DFT-r2SCAN gives the (21-30) surface of Zr9Re4P in P63/mmc a work function of 3.22 eV.
DFT-r2SCAN gives Er4 Ge1 Te3 in Cmmm a phonon-limited resistivity at 300 K of 32.8 μΩ cm.
DFT-r2SCAN predicts that Fe3 Si1 Zr2 in P6_3/mmc has a mean ε2 of the transitions between bands from 800 to 2500 nm of 41.9, a mean absorption of a small sphere in water from 700 to 1350 nm of 3.5 μm² per μm³ and a mean absorption of a small sphere in water from 400 to 700 nm of 12.6 μm² per μm³.
DFT-r2SCAN predicts that Ni1 Ti2 in Fd-3m has a formation energy of -0.28 eV/atom. In the lab, Ni1 Ti2 (Fd-3m) shows a formation enthalpy of -75.8 kJ/mol, or -0.262 eV per atom (give or take 0.018, by solution calorimetry).
r²SCAN+rVV10 gives Ge1 Se2 Sr1 in Pmc2_1 a density of 5.12 g/cm³, an energy above competing phases of 42 meV/atom and a cohesive energy of 4.15 eV/atom.
r²SCAN+rVV10 gives a (11-20) slab of Hg1 Mg1 S1 Se1 in P3m1 an ionization energy of 6.11 eV.
Boltzmann equation in the hybrid HSE06 gives Ba1 Ni1 O5 Y2 in Immm a share of the lattice thermal conductivity that is tunnelling between modes at 300 K by the Boltzmann equation in HSE06 of 18.00 % and a mean width of the phonons, as a share of their frequency, in HSE06 at 300 K of 5.5 %.
DFT-r2SCAN gives Ba1 F6 Mg2 in Pnma a volume of 13.7 Å³/atom.
BSE on r²SCAN gives Au1 In3 O6 in P-1 a linear dichroism of the O K edge of 4.72 Mb and a depth of the O K edge's first peak under the conduction band by the Bethe-Salpeter equation of 1.1 eV.
AMSET without the carriers' screening of phonons (r²SCAN's bands fitted to HSE06's, with spin-orbit coupling) predicts that pyrite-type CdSe2 has a mobility of electrons at 600 K by AMSET of 13 cm²/(V s), a peak power factor with electrons at 600 K by AMSET of 17.7 μW/(cm K²), a Seebeck coefficient with 10¹⁹ electrons per cm³ at 600 K by AMSET of -462 μV/K, a peak figure of merit with electrons at 600 K for an assumed lattice of 0.69, a mobility of electrons at 600 K by AMSET along the second-best axis of 13 cm²/(V s) and a rate at which polar phonons scatter electrons in the pure crystal at 600 K of 191.7 per ps.
DFT-r2SCAN predicts that the (111) surface of Nb3W in Fm-3m has a surface energy of 2.75 J/m2.
r²SCAN+rVV10 predicts that a (001) slab of In1 Pd5 Se1 in P4/mmm has a surface energy of 1.04 J/m2.